Simulation summary

LaAuZnSb2 in P3m1 by r²SCAN -> lattice parameter along the a axis 4.607 angstrom, c 7.583 angstrom, density ρ 7.683 g cm⁻³, mean nearest-neighbour distance 2.787 angstrom
BaRuTe in P-6m2 by LDA (VWN) (remark: doubtful) -> ⟨v_F⟩ 2.818 10⁵ m/s
Ga2Al3N5 in Imm2, at 5 GPa by mBJ -> calculated bandgap 4.30 eV [experiment: Al0.6Ga0.4N (alloy, wurtzite, P63mc): band gap 4.72 eV (film, 295 K, optical transmission)]
Sr2CdMoO6 in I4/m by r²SCAN+D3(BJ) -> average volume per atom 13.4 Å³/atom